{"formula": "ZnMg₅Se₃Te₃", "sg": "P3m1", "case": "+1.5% (112̄0) biaxial strain", "xc": "HLE17", "computed band-gap energy [eV]": 2.36}
{"formula": "YLaRb₂O₄", "sg": "P2/m", "case": "cell parameters taken from K₂LaYO₄", "xc": "HSE06", "computed band-gap energy [eV]": 4.54}
{"formula": "Al₂Ga₃InN₆", "sg": "C222", "xc": "GW (G0W0 from PBEsol)", "computed band-gap energy [eV]": 2.95}
{"formula": "VW₂Se₄Te₂", "sg": "P3m1", "case": "-3% (0001) biaxial strain", "xc": "r²SCAN+D3(BJ)", "computed band-gap energy [eV]": 0.00}
{"formula": "In4Ga2P5As", "sg": "P3m1", "xc": "r²SCAN+D3(BJ)", "computed band-gap energy [eV]": 0.51}
{"formula": "CdO", "sg": "Fm-3m", "case": "+1.6% biaxial strain in the (001) plane", "xc": "PBEsol", "computed band-gap energy [eV]": 0.00, "expt.": "unstrained CdO (Fm-3m): optical gap 2.3 eV (direct)"}
{"formula": "Cd4Pd6SnPb", "sg": "C2/m", "xc": "r²SCAN", "computed band-gap energy [eV]": 0.00}
{"formula": "PbBeN₂", "sg": "I4̄2d", "xc": "GLLB-SC", "computed band-gap energy [eV]": 0.87}
{"formula": "LaLu5Ru4Ni2", "sg": "I4/mmm", "xc": "HSEsol", "computed band-gap energy [eV]": 0.00}
{"formula": "V4Cr", "sg": "R-3m", "xc": "HSE06", "computed band-gap energy [eV]": 0.00}
{"formula": "CsKInBi", "sg": "R3m", "case": "at 1.5 GPa", "xc": "PBEsol", "computed band-gap energy [eV]": 0.50}
{"formula": "Hg2SiSe4", "sg": "I-42m", "xc": "HSE06", "computed band-gap energy [eV]": 1.61}
{"formula": "TaVSiC₃", "sg": "P3m1", "xc": "SCAN", "computed band-gap energy [eV]": 0.00}
{"formula": "FeCuLuBaO₅", "sg": "P4mm", "case": "+0.75% axial strain in the [110] direction", "xc": "HSE06", "remark": "not the ground state", "computed band-gap energy [eV]": 0.00}
{"formula": "MnPdHf", "sg": "I4mm", "xc": "HSE06", "computed band-gap energy [eV]": 0.00}
{"formula": "ScRu2", "sg": "Fd-3m", "xc": "HSE06", "computed band-gap energy [eV]": 0.00, "expt.": "ScRu2 (C14, P63/mmc): band gap 0 eV (a metal, no gap)"}
{"formula": "Y₃As₂", "sg": "R3̄m", "xc": "r²SCAN", "computed band-gap energy [eV]": 0.00}
{"formula": "bismuth telluride", "sg": "P3̄m1", "xc": "GLLB-SC", "computed band-gap energy [eV]": 1.29, "expt.": "Bi2Te3 (rhombohedral tetradymite, R-3m): band gap 0.13 eV (earlier experiments)"}
{"formula": "Pd₅Re", "sg": "Cmmm", "case": "+1.2% (001) biaxial strain", "xc": "r²SCAN+SOC", "computed band-gap energy [eV]": 0.00}
{"formula": "vanadium disulfide", "sg": "P6̄m2", "xc": "rev-vdW-DF2", "computed band-gap energy [eV]": 0.00}
{"formula": "C₃₀H₃₂N₂O₂", "sg": "P1̄", "case": "at a pressure of 1 GPa", "xc": "DD-RSH-CAM", "computed band-gap energy [eV]": 2.11}
{"formula": "Cu₃YB₂", "sg": "P6/mmm", "xc": "r²SCAN+rVV10", "computed band-gap energy [eV]": 0.00}
{"formula": "Zn₂CdMg₂Se₅", "sg": "I4̄m2", "case": "cell parameters taken from Mg₂CdZn₂S₅", "xc": "HSE06", "computed band-gap energy [eV]": 3.22}
{"formula": "CdSn₃S₂Se₂", "sg": "R3̄m", "xc": "B3LYP", "computed band-gap energy [eV]": 0.80}
{"formula": "Zn₄Hg₃Te₇", "sg": "R3m", "case": "43% unlike-species pairs, R3m ordering", "xc": "LDA", "remark": "doubtful: the gap is so narrow that the bands may be crossed or inverted", "computed band-gap energy [eV]": 0.04}
{"formula": "Co₄RuIrSc₂C₂", "sg": "I4/mmm", "xc": "PBEsol+DMFT", "computed band-gap energy [eV]": 0.00}
{"formula": "tetragonal calcium titanate perovskite", "case": "+1.5% strain along [110], no Poisson relaxation", "xc": "HSE06", "computed band-gap energy [eV]": 3.76, "expt.": "unstrained CaTiO3 (Pnma): band gap 3.6 eV (approximate)"}
{"formula": "Ge₃Si", "sg": "P2₁/m", "case": "+2% (001) biaxial strain", "xc": "PBEsol", "computed band-gap energy [eV]": 0.00}
{"formula": "Zn₆CTeCl₆", "sg": "P4/mmm", "xc": "r²SCAN", "computed band-gap energy [eV]": 0.00}
{"formula": "CdK₂Cs₂AsP", "sg": "R3̄m", "case": "100% unlike-species pairs, R3̄m ordering", "xc": "HSE06", "computed band-gap energy [eV]": 1.23}
{"formula": "La2Ni3ZnSb4", "sg": "P-4m2", "case": "-1% uniaxial strain along [110]", "xc": "OFR2", "computed band-gap energy [eV]": 0.00}
{"formula": "cementite-type nickel carbide", "xc": "vdW-DF-cx", "computed band-gap energy [eV]": 0.00}